Simulation summary

| Compound | Symmetry | Case | Method | Calculated energy gap [eV] | measured |
|---|---|---|---|---|---|
| Ni₃Ta | - | (0001) slab, approx. thickness 13 Å, Cu instead of the outermost Ni | r²SCAN | 0.0 | - |
| Ni₂YbSi₂ | No. 139 | - | GGA-PBEsol | 0.0 | - |
| Zn₂MgO₃ (010) | No. 9 | film thickness 4.8 Å | HISS | 4.3 | Zn2MgO3 (alloy, P63mc): band gap 3.99 eV (film, optical transmission) |
| SrCaSi | F-43m | (110) surface, 7.8 Å film | HSE12s | 0.3 | - |
| Ga₃InN₂Sb₂ (010) | No. 8 | film thickness 9.5 Å | r²SCAN+SOC | 0.7 | - |
| NiIr₄Y₅ (110) | No. 123 | film thickness 4.7 Å | HSE | 0.0 | - |
| PtPd8Sn2 | - | (001) film, about 12 Å thick (on the ordered crystal's own axes), with Cu for the outermost Pd | AM05 | 0.0 | - |
| YTi2Co3 | P4/mmm | - | r²SCAN | 0.0 | - |
| InGa4As3Sb2 | R3m | (11-20) surface, 8.4 Å film | GGA-PBEsol | 0.8 | - |
| Al₅CuRu₄ | - | (110) slab, ~9 Å slab cut parallel to {310} of the cubic parent structure, with Ir occupying the outermost Ru sites | BEEF-vdW | 0.0 | - |
| In₄Rh₂IrBa | No. 12 | - | HSE | 0.0 | - |
| ScSeS | No. 2 | - | HISS | 2.4 | - |